{"formula": "MgSiO3", "sg": "C2/m", "case": "-1.5% biaxial strain in the (100) plane", "xc": "DFT-LDA", "cell volume per atom [Å³ per atom]": 9.6, "observed": "unstrained MgSiO3 (Pbca): volume = 10.39 Å³/atom (diffraction)"}
{"formula": "Zr2PtNiSn2", "sg": "R3m", "case": "+3% uniaxial strain along [1-100]", "xc": "r²SCAN", "remark": "doubtful", "electron band mass [m_0]": 0.93}
{"formula": "VNa3As2Cl2", "sg": "Fmm2", "case": "2 GPa", "xc": "SCAN", "directional harmonic mean hole mass ⟨1/mh*⟩⁻¹ [m_0]": 0.465}
{"formula": "tin selenide", "case": "two-dimensional structure", "xc": "HSE", "CBM depth below vacuum [eV]": 3.21}
{"formula": "perovskite barium zirconium sulfide", "case": "(100) in-plane biaxial strain of +1%", "xc": "HSE06@PBE", "calculated min. direct gap [eV]": 1.705, "observed": "unstrained BaZrS3 (distorted perovskite, Pnma): band gap = 1.7 eV (powder, photoluminescence and diffuse reflectance)"}
{"formula": "antimony selenide", "case": "two-dimensional structure", "xc": "PBE0@PBE", "calculated electronic band gap [eV]": 1.86}
{"formula": "Mg4SSeTe2", "sg": "Imm2", "xc": "DFT-LDA", "electron band mass [m_0]": 0.24}
{"formula": "Y3ReB7", "sg": "Cmcm", "case": "-1.6% biaxial strain in the (001) plane", "xc": "GGA-PBEsol", "remark": "doubtful", "DOS near EF (about ±0.4 eV) [states/eV per atom]": 0.283}
{"formula": "rhombohedral KIO3", "sg": "R3m", "case": "started as R3", "xc": "SevenNet-0 (machine-learned potential)", "cell volume per atom [Å³ per atom]": 18.8, "observed": "KIO3 (P1): volume = 17.78 Å³/atom (diffraction)"}
{"formula": "AlGa4As5", "sg": "I-4m2", "xc": "GGA-PBE", "directional harmonic mean hole mass ⟨1/mh*⟩⁻¹ [m_0]": 0.075}
{"formula": "MgCu2-type Mo2Hf", "xc": "GGA-PBEsol", "lowest ω_opt(Γ) (< 0 if imaginary) [1/cm]": 140.7}
{"formula": "NiAs-type chromium monotelluride", "sg": "P6_3/mmc", "case": "(11-20) in-plane biaxial strain of +2.4%", "xc": "GGA-PBEsol", "cell volume per atom [Å³ per atom]": 21.5, "observed": "unstrained CrTe (P63/mmc): volume = 21.31 Å³/atom (diffraction)"}